First-principles data

RuFeP4 (P2/m), +2% biaxial strain in the (001) plane, other dimensions held by r2SCAN meta-GGA (remark: doubtful) => hole mass (harmonic mean over directions) 0.712 m_e
Sr$_{3}$Bi$_{2}$Se$_{4}$Te$_{2}$ (#166) by r2SCAN+D3(BJ) => elastic constant C13 22.05 GPa, elastic constant C33 45.31 GPa, elastic constant C44 24.42 GPa, Poisson's ratio (Hill average) 0.238
Pb$_{7}$Se$_{3}$Te$_{4}$ (#166), -0.8% uniaxial strain along [0001] by PET-OMAD-S (machine-learned potential) => volume 31 Å³/atom
Zr$_{2}$MnS$_{4}$ (#227), no spin by GGA-PBEsol => density of states within about 0.4 eV of the Fermi level 1.119 states/eV per atom, energy relative to the ferromagnetic start 1285 meV per Mn atom
IrNi$_{3}$Co$_{6}$Al$_{2}$ (#156) by HSE06 hybrid DFT => magnetic moment 1.2 μB/atom
Fe$_{4}$IrAl$_{5}$ (#123), -0.8% biaxial strain in the (001) plane by MGGAC => density of states within about 0.2 eV of the Fermi level 0.837 states/eV per atom, spin polarisation near the Fermi level -60.37 %, largest spin moment on one atom 2.218 μB
Ti$_{4}$Al$_{2}$CN (#162), at 5 GPa by r2SCAN meta-GGA => density of states within about 0.4 eV of the Fermi level 0.401 states/eV per atom
AlGa$_{3}$P$_{2}$As$_{2}$ (#8), at 1 GPa by GFN1-xTB (tight binding) => volume 22 Å³/atom
Ni$_{2}$ZnSi$_{2}$ (#12) by revTPSS => density of states within about 0.2 eV of the Fermi level 0.317 states/eV per atom
α-HgS, +1.5% biaxial strain in the (11-20) plane by HSE06+D3 (remark: doubtful: two programs disagree under rev-vdW-DF2) => computed band gap 2.6 eV [experiment: unstrained HgS (P3221): band gap 2.0 eV]
Ti$_{3}$VO$_{8}$ (#71), +1.5% biaxial strain in the (100) plane, other dimensions held by GGA-PBEsol => density of states within about 0.4 eV of the Fermi level 0.314 states/eV per atom, spin polarisation near the Fermi level 79.34 %, largest spin moment on one atom 0.835 μB, energy relative to the unstrained cell 6.142 meV/atom, mean in-plane stress, positive in tension 6.627 GPa
TiNb$_{2}$TaSi$_{4}$ (#25) by PET-OMAD-S (machine-learned potential) => bulk modulus 163 GPa
Ni$_{4}$AgGa (#65) by MACE-MPA-0 (machine-learned potential) => volume 12 Å³/atom
NbVRh$_{6}$ (#187) by r2SCAN meta-GGA => bulk modulus 274 GPa
SnO (I4/m), +1.2% biaxial strain in the (100) plane by r2SCAN+rVV10 => hole mass (harmonic mean over directions) 1.000 m_e, energy relative to the unstrained cell 0.683 meV/atom, mean in-plane stress, positive in tension 0.554 GPa
ordered PbS$_{0.5}$Se$_{0.5}$ (#160) by r2SCAN+rVV10 => computed smallest direct gap 1.335 eV [experiment: PbS0.5Se0.5 (alloy, Fm-3m): band gap 0.33 eV (300 K)]